Simulation summary

1. Ta2VCo3 (P63/mmc): GAM volume 13.2 Å³/atom
2. CV$_{2}$ (P$\bar{3}$m1, trigonal): PET-MAD-S 1.6 (machine-learned potential) volume 10.7 Å³/atom [experiment: CV2 (Pbcn): volume 10.99 Å³/atom (diffraction)]
3. SrIn$_{2}$Bi (Pmmn, orthorhombic): r²SCAN volume 32.2 Å³/atom
4. ordered Ta$_{1.5}$Nb$_{0.5}$Se$_{1.5}$S$_{1.5}$ (Pm, monoclinic): PBEsol volume 18.4 Å³/atom
5. ordered CaGa$_{1.5}$Al$_{0.5}$ (Cm, monoclinic): PET-OMAD-S (machine-learned potential) volume 20.7 Å³/atom
6. PtGe$_{2}$ (P2$_{1}$/c, monoclinic): PBEsol volume 18.1 Å³/atom [experiment: PtGe2 (Pnnm): volume 17.39 Å³/atom (diffraction)]
7. Cs$_{3}$AuO (P6$_{3}$/mmc, hexagonal): vdW-DF-cx volume 34.6 Å³/atom [experiment: volume 37.49 Å³/atom (diffraction)]
8. Pt$_{5}$Al (P4/mmm, tetragonal): r²SCAN volume 14.9 Å³/atom
9. Ag2La4HgSn (Pmmm): LDA volume 27.1 Å³/atom
10. ordered Sr$_{0.5}$Ca$_{0.5}$Y$_{2}$O$_{4}$ (F$\bar{4}$3m, cubic): PBEsol volume 15.9 Å³/atom
11. Li2HPS4 (P1): SG4 volume 18.2 Å³/atom
12. RbCl2 (I4/mmm): PBEsol volume 34.1 Å³/atom
13. SnAs (P6$_{3}$/mmc, hexagonal): PET-OMAD-S (machine-learned potential) volume 23.7 Å³/atom
14. Ta$_{2}$VSi$_{2}$ (P4/mbm, tetragonal): N12 volume 14.8 Å³/atom
15. FeRuCo$_{6}$Ni$_{6}$ (Amm2, orthorhombic): r²SCAN volume 11.0 Å³/atom
16. YbAgBi (P6$_{3}$mc, hexagonal): MACE-MPA-0 (machine-learned potential) volume 26.5 Å³/atom
17. InPS$_{3}$ (Immm, orthorhombic): HSE06 volume 25.9 Å³/atom
18. La$_{3}$YO$_{6}$ (Cm, monoclinic): HSE06 volume 15.6 Å³/atom
19. InGa2AlO6 (R-3): r²SCAN volume 10.5 Å³/atom
20. Rb$_{2}$AgCl$_{7}$ (C2/m, monoclinic): PET-OMAD-S (machine-learned potential) volume 29.5 Å³/atom
21. Cu2AgAsS4 (C2): PET-MAD-S 1.6 (machine-learned potential) volume 19.6 Å³/atom
22. B82-Zr$_{2}$Al: LDA volume 19.4 Å³/atom
23. PtF4 (I41md): SCAN+rVV10 volume 12.4 Å³/atom [experiment: PtF4 (Fdd2): volume 12.71 Å³/atom (293 K, diffraction)]
24. ordered GeTe$_{0.25}$S$_{0.75}$Se (P1, triclinic): PET-MAD-S 1.6+D3(BJ) (machine-learned potential) volume 27.2 Å³/atom